Zr₂Si₃C₃Sn₂ in R3m, No. 160 by DFT (LDA) => mean atomic volume 15.9 Å³ per atom
CsRbAg₄I₆ in Amm2, No. 38 by DFT (PBEsol) => mean atomic volume 37.9 Å³ per atom
ScInN₂ in C2/m, No. 12, -1.5% biaxial strain in the (001) plane by DFT (PBEsol) => mean atomic volume 11.7 Å³ per atom
Ge₄SSe₂Te in Pm, No. 6, +1.5% uniaxial strain along [100] by r2SCAN+rVV10 => mean atomic volume 24.5 Å³ per atom
In₄N₃Cl₃ in Cm, No. 8 by DFT (PBEsol) => mean atomic volume 20.6 Å³ per atom
RuPt in R3̄m, No. 166, +0.5% biaxial strain in the (0001) plane by DFT (PBEsol) => mean atomic volume 14.2 Å³ per atom
In₂GaAlSb₄ in P3m1, No. 156 by PET-MAD-S 1.6 (machine-learned potential) => mean atomic volume 32.1 Å³ per atom
SrMgO2 in R-3m by SevenNet-l3i5 (machine-learned potential) => mean atomic volume 13.5 Å³ per atom
Li₂MgMn₃O₈ in R3̄m, No. 166, +1.2% uniaxial strain along [0001] by PET-OMat-S (machine-learned potential) => mean atomic volume 10.4 Å³ per atom
layered lithium cobalt oxide in R3̄m, No. 166, +1.5% uniaxial strain along [0001] by SevenNet-0 (machine-learned potential) => mean atomic volume 8.2 Å³ per atom; vs expt.: unstrained LiCoO2 (R-3m): volume = 8.04 Å³/atom (298 K, diffraction)
CdHgS₂ in P3m1, No. 156, -2.4% biaxial strain in the (10-10) plane by DFT (PBEsol) => mean atomic volume 24.6 Å³ per atom
Si5GeN8 in Pm, +1.5% uniaxial strain along [100] by DFT (PBEsol) => mean atomic volume 10.8 Å³ per atom
GeZrO₃ in Pm3̄m, No. 221 by DFT (LDA) => mean atomic volume 13.4 Å³ per atom
NaGaSeTe in P6̄m2, No. 187 by r2SCAN+D3(BJ) => mean atomic volume 31.1 Å³ per atom
VTiCN in P4/mmm, No. 123, -2% uniaxial strain along [001] by DFT (LDA) => mean atomic volume 8.8 Å³ per atom
Ge3Sn3N8 in Imm2 by DFT (PBE) => mean atomic volume 12.0 Å³ per atom
B2 HfRu in Pm-3m by revTPSS => mean atomic volume 16.5 Å³ per atom; vs expt.: volume = 16.90 Å³/atom (diffraction)
In₂GaP₃ in Imm2, No. 44 by DFT (PBEsol) => mean atomic volume 23.5 Å³ per atom
silver aluminate in P6₃/mmc, No. 194 by SevenNet-0 (machine-learned potential) => mean atomic volume 11.4 Å³ per atom; vs expt.: volume = 11.09 Å³/atom (diffraction)
silicon in P6₃/mmc, No. 194 by DFT (PBEsol) => mean atomic volume 14.0 Å³ per atom; vs expt.: Si (Fd-3m): volume = 20.02 Å³/atom (300 K, diffraction)
TiMoCN in P3m1, No. 156, +1% uniaxial strain along [1-100] by DFT (PBE) => mean atomic volume 10.4 Å³ per atom
Rb₂CsScF₆ in I4/m, No. 87, +2.4% biaxial strain in the (110) plane by DFT (LDA) => mean atomic volume 19.0 Å³ per atom
tetragonal thallium monosulfide in I4/mcm, No. 140, at 4 GPa by PET-OMat-S (machine-learned potential) => mean atomic volume 24.4 Å³ per atom; vs expt.: TlS (I4/mcm) at ambient pressure: volume = 25.76 Å³/atom (diffraction)
Ga₂PSb in P3m1, No. 156 by PET-MAD-S 1.6 (machine-learned potential) => mean atomic volume 24.4 Å³ per atom